DFT results

Al2InGa2As5 (Cm), (010) in-plane biaxial strain of -2.4% / DFT-HSE06 / theoretical minimum vertical band gap: 1.586 eV / strain energy: 13.29 meV atom⁻¹ / mean in-plane normal stress in the tension-positive convention: -3.771 GPa
wurtzite GaAs (P63mc) / PBE0-1/3 / theoretical minimum vertical band gap: 2.538 eV [measured: GaAs (sphalerite, F-43m): band gap 1.43 eV (at Γ)]
AgZnPO4 (I-4), +0.8% biaxial strain in the (001) plane / r2SCAN+D3(BJ) / theoretical minimum vertical band gap: 2.827 eV
Sc2AlN3 (I4/mmm), (001) in-plane biaxial strain of +1% / DFT-HSE06 / theoretical minimum vertical band gap: 1.481 eV / strain energy: 2.546 meV atom⁻¹ / mean in-plane normal stress in the tension-positive convention: 3.985 GPa
Li2MgZnN2 (R3m), under +1.5% shear between [11-20] and [1-100] / r2SCAN+D4 / theoretical minimum vertical band gap: 1.910 eV
ZnH4O2Br2 (C2/m) / GW (G0W0 from r2SCAN) / theoretical minimum vertical band gap: 6.086 eV
Mg2GeSe4 (Fd-3m) / ωB97X / theoretical minimum vertical band gap: 4.303 eV [measured: Mg2GeSe4 (orthorhombic, Pnma): band gap 2.02 eV (single crystal)]
CdZn4Se5 (R3m), (0001) in-plane biaxial strain of -0.75% / DFT-r2SCAN / theoretical minimum vertical band gap: 1.391 eV [measured: Cd0.2Zn0.8Se (alloy, zincblende, F-43m): band gap 2.37 eV (film, 300 K, spectroscopic ellipsometry)]